Simulation summary

BeTe (beryllium telluride) (space group P4<sub>2</sub>/mnm) (external pressure of 1 GPa) was studied in vdW-DF2, where its average volume per atom equals 25 Å^3/atom. ScNbO<sub>4</sub> (scandium orthoniobate) (space group C2/m) (+2.4% (001) biaxial strain) was studied in HSE06 hybrid DFT, where its calculated E<sub>gap</sub> equals 4.8 eV. When unstrained ScNbO4 (monoclinic wolframite-type, P2/c) is measured, the band gap is 4.8 eV (powder, UV-vis diffuse reflectance). YLaAl<sub>2</sub>O<sub>6</sub> (space group R-3) was studied in SevenNet-l3i5 (machine-learned potential), where its bulk elastic modulus equals 130 GPa. Within WC, Ta<sub>3</sub>W<sub>2</sub>Cu (space group P4/mmm) is found to have a DOS near E<sub>F</sub> (about ±0.2 eV) of 0.945 states/eV per atom. Within DFT (PBEsol), Au<sub>5</sub>AgZn (space group P4/mmm) is found to have a DOS near E<sub>F</sub> (about ±0.2 eV) of 0.263 states/eV per atom, a G<sub>Hill</sub> of 23.67 GPa, a VRH-averaged elastic modulus E of 67.19 GPa, an elastic stiffness coefficient c<sub>11</sub> of 161.5 GPa, an elastic stiffness coefficient c<sub>12</sub> of 133.4 GPa and an elastic stiffness coefficient c<sub>13</sub> of 130.5 GPa. Within MACE-MPA-0 (machine-learned potential), V2TaSn (space group Cmcm) (on the lattice of Ti2TaSn) (remark: without LO-TO splitting) is found to have a highest Γ-point phonon frequency of 210 cm^-1. Within DFT (PBEsol), CrS<sub>2</sub> (chromium disulfide) (space group Pa-3) is found to have a DOS near E<sub>F</sub> (about ±0.4 eV) of 0.319 states/eV per atom, a spin polarisation near the Fermi level of -80.35 % and a highest spin moment of any atom of 2.183 Bohr magnetons. Ba2Cu2STe2 (space group C2/m) was studied in r2SCAN meta-GGA, where its mean interatomic distance between tellurium and its 3 nearest neighbouring atoms equals 2.688 angstrom. LaWF<sub>6</sub> (space group Fm-3m) was studied in HSE06 hybrid DFT (remark: doubtful: the result may have an error that comes from the set-up or the analysis; without LO-TO splitting), where its highest Γ-point phonon frequency equals 436 cm^-1. NbCoPd (space group Imm2) was studied in PET-OMat-S (machine-learned potential) (remark: doubtful), where its bulk elastic modulus equals 181 GPa. ordered Ga<sub>0.75</sub>Al<sub>0.25</sub>Sb<sub>0.5</sub>As<sub>0.5</sub> (space group Pmm2) was studied in GW (G0W0 from HSE06), where its calculated direct gap E<sub>g</sub>,dir equals 1.083 eV. Within mBEEF, ordered Mg<sub>0.25</sub>Cd<sub>0.5</sub>Hg<sub>0.25</sub>S (space group I-42m) (-1% (001) biaxial strain) is found to have a calculated E<sub>gap</sub> of 1.9 eV. Within DFT-LDA, Ca3Mg (space group Pm-3m) (remark: doubtful: it includes the strain energy of another functional's geometry) is found to have a formation energy per atom of 0.0 eV atom⁻¹. Within PET-MAD-S 1.6 (machine-learned potential), Ga<sub>2</sub>AlN<sub>2</sub>As (space group P3m1) is found to have a formation energy per atom of -0.5 eV atom⁻¹. Within BLYP+U, ordered RbVBr<sub>2.5</sub>Cl<sub>0.5</sub> (space group Amm2) (remark: not the ground state) is found to have a highest spin moment of any atom of 2.709 Bohr magnetons. CCl4 (space group I-42m) was studied in SevenNet-l3i5+D3(BJ) (machine-learned potential), where its average volume per atom equals 25 Å^3/atom. Si3GeC4 (space group P-43m) was studied in RPA@r2SCAN, where its mixing energy relative to SiC and GeC in the F-43m structure equals 2.692 meV/atom. K2Ca2SbAs (space group P4mm) was studied in r2SCAN meta-GGA, where its formation energy per atom equals -1.0 eV atom⁻¹. Ga<sub>5</sub>Al<sub>3</sub>N<sub>7</sub>P (space group P3m1) was studied in DFT-LDA (remark: doubtful: it includes the strain energy of another functional's geometry), where its formation energy per atom equals -0.9 eV atom⁻¹. Within r2SCAN meta-GGA, Ir<sub>2</sub>CoGa (space group P4/mmm) (remark: not the ground state; doubtful) is found to have an average volume per atom of 14 Å^3/atom. Ca<sub>2</sub>N<sub>2</sub>S (space group C2/c) was studied in PBEsol+D3(BJ), where its formation energy per atom equals -1.4 eV atom⁻¹. Ba<sub>3</sub>Hf<sub>2</sub>SnO<sub>9</sub> (space group P-3m1) was studied in TASK, where its calculated E<sub>gap</sub> equals 5.7 eV. Within PET-OMAD-S (machine-learned potential), NbTaRuC (space group P-6m2) is found to have a formation energy per atom of -0.4 eV atom⁻¹. CsKLi2Te2 (space group P4mm) was studied in r2SCAN meta-GGA, where its highest Gamma-point phonon wavenumber of the calculated cell equals 332.0 cm^-1.